When In₃BP₄ (Amm2, No. 38) is calculated with PET-OMat-S (machine-learned potential) (remark: without LO-TO splitting), the highest optical phonon frequency at Γ is 597 cm⁻¹.
We ran DFT (PBEsol) on BaHgO₂ (P6₃/mmc, No. 194) (remark: without LO-TO splitting) and found that its highest optical phonon frequency at Γ is 704 cm⁻¹.
We ran SevenNet-l3i5 (machine-learned potential) on AgSbF4 (P4/mmm) (remark: without LO-TO splitting) and found that its highest optical phonon frequency at Γ is 336 cm⁻¹.
When Cu₃VS₃Se (R3m, No. 160) (uniaxial strain ε = +0.75% along [112̄0]) is calculated with DFT (PBEsol) (remark: without LO-TO splitting), the highest optical phonon frequency at Γ is 444 cm⁻¹.
We ran HSE06 hybrid DFT on ScNbAl₄ (F4̄3m, No. 216) (remark: without LO-TO splitting) and found that its highest optical phonon frequency at Γ is 523 cm⁻¹.
We ran r2SCAN meta-GGA on Cu₃AsTe₄ (I4̄2m, No. 121) (uniaxial strain ε = -2% along [100]) (remark: without LO-TO splitting) and found that its highest optical phonon frequency at Γ is 194 cm⁻¹.
When Lu2NiZn (Fm-3m) is calculated with DFT (PBEsol) (remark: without LO-TO splitting), the highest optical phonon frequency at Γ is 158 cm⁻¹.
We ran HSE06 hybrid DFT on La₅Ag (P4/mmm, No. 123) (remark: without LO-TO splitting) and found that its highest optical phonon frequency at Γ is 91 cm⁻¹.
When HgSnF₆ (R3̄, No. 148) (using the HgPbF₆ cell parameters) is calculated with r2SCAN meta-GGA (remark: without LO-TO splitting), the highest optical phonon frequency at Γ is 586 cm⁻¹.
We ran DFT (PBEsol) on CdZn3S4 (R3m) (at 1.5 GPa) (remark: without LO-TO splitting) and found that its highest optical phonon frequency at Γ is 351 cm⁻¹.
When PdCuAl₂ (P4/mmm, No. 123) is calculated with PET-OMAD-S (machine-learned potential) (remark: without LO-TO splitting), the highest optical phonon frequency at Γ is 310 cm⁻¹.
When tungsten digermanide (I4/mmm, No. 139) ((001) biaxial strain, ε = -2%) is calculated with HSE06 hybrid DFT (remark: without LO-TO splitting), the highest optical phonon frequency at Γ is 283 cm⁻¹.
When Ga₃P₂As (I4̄m2, No. 119) ((001) biaxial strain, ε = -2%) is calculated with DFT (PBEsol) (remark: without LO-TO splitting), the highest optical phonon frequency at Γ is 375 cm⁻¹.
We ran r2SCAN meta-GGA on LT-zirconium(IV) molybdate (remark: without LO-TO splitting) and found that its highest optical phonon frequency at Γ is 1015 cm⁻¹.
We ran SevenNet-0 (machine-learned potential) on Ir3Ga2Al (P4/mmm) (+1.5% biaxial strain in the (001) plane, other dimensions held) (remark: without LO-TO splitting) and found that its highest optical phonon frequency at Γ is 301 cm⁻¹.
We ran PET-OMat-S (machine-learned potential) on In₂Al₄N₅P (P3m1, No. 156) (remark: without LO-TO splitting) and found that its highest optical phonon frequency at Γ is 766 cm⁻¹.
We ran HISS on SrCu₂Ga (C2/m, No. 12) (remark: without LO-TO splitting) and found that its highest optical phonon frequency at Γ is 214 cm⁻¹.
We ran PET-OMat-S (machine-learned potential) on Ru₄CoAl₅ (P4/mmm, No. 123) (remark: without LO-TO splitting) and found that its highest optical phonon frequency at Γ is 362 cm⁻¹.
We ran r2SCAN+D3(BJ) on rhombohedral zinc thioindate (R3m, No. 160) ((0001) biaxial strain, ε = +0.5%) (remark: without LO-TO splitting) and found that its highest optical phonon frequency at Γ is 372 cm⁻¹.
We ran DFT (PBEsol) on LaRhAsO (P4/nmm, No. 129) (remark: without LO-TO splitting) and found that its highest optical phonon frequency at Γ is 418 cm⁻¹.
We ran DFT (PBEsol) on chalcostibite CuSbS2 (Pnma) (remark: without LO-TO splitting) and found that its highest optical phonon frequency at Γ is 343 cm⁻¹. As measured, CuSbS2 (chalcostibite, Pnma) has a highest zone-centre phonon of 335 cm⁻¹ (film, Raman).
When GeSiO4 (Cmmm) (-1% biaxial strain in the (001) plane) is calculated with r2SCAN meta-GGA (remark: without LO-TO splitting), the highest optical phonon frequency at Γ is 927 cm⁻¹.
When MgPdInSn (P3m1, No. 156) is calculated with HSE06 hybrid DFT (remark: without LO-TO splitting), the highest optical phonon frequency at Γ is 226 cm⁻¹.
We ran r2SCAN meta-GGA on SrAg₅ (F4̄3m, No. 216) (under an applied pressure of 0.5 GPa) (remark: without LO-TO splitting) and found that its highest optical phonon frequency at Γ is 217 cm⁻¹.
When SrCu₃O₄ (Cmmm, No. 65) (uniaxial strain ε = -1.5% along [010]) is calculated with r2SCAN meta-GGA (remark: without LO-TO splitting), the highest optical phonon frequency at Γ is 618 cm⁻¹.
We ran r2SCAN meta-GGA on ScInBiO₂ (I4mm, No. 107) (remark: without LO-TO splitting) and found that its highest optical phonon frequency at Γ is 559 cm⁻¹.
We ran HISS on Pb₂CuAuO₄ (P4/mmm, No. 123) (remark: without LO-TO splitting) and found that its highest optical phonon frequency at Γ is 701 cm⁻¹.
We ran r2SCAN meta-GGA on GaAl₃BAs₅ (R3m, No. 160) ((0001) biaxial strain, ε = -1.5%) (remark: without LO-TO splitting) and found that its highest optical phonon frequency at Γ is 633 cm⁻¹.
When rubidium hexachloroplumbate(IV) (P3̄m1, No. 164) (using the Cs₂PbCl₆ cell parameters) is calculated with DFT (PBEsol) (remark: without LO-TO splitting), the highest optical phonon frequency at Γ is 260 cm⁻¹.
We ran PET-OMat-S (machine-learned potential) on MgNi (P4/mmm) (remark: without LO-TO splitting) and found that its highest optical phonon frequency at Γ is 279 cm⁻¹.
When Na₂PdH₆ (Fm3̄m, No. 225) is calculated with DFT (PBEsol) (remark: without LO-TO splitting), the highest optical phonon frequency at Γ is 1963 cm⁻¹.
When Ti₂CoAl₃ (R3̄m, No. 166) is calculated with DFT (PBEsol) (remark: without LO-TO splitting), the highest optical phonon frequency at Γ is 546 cm⁻¹.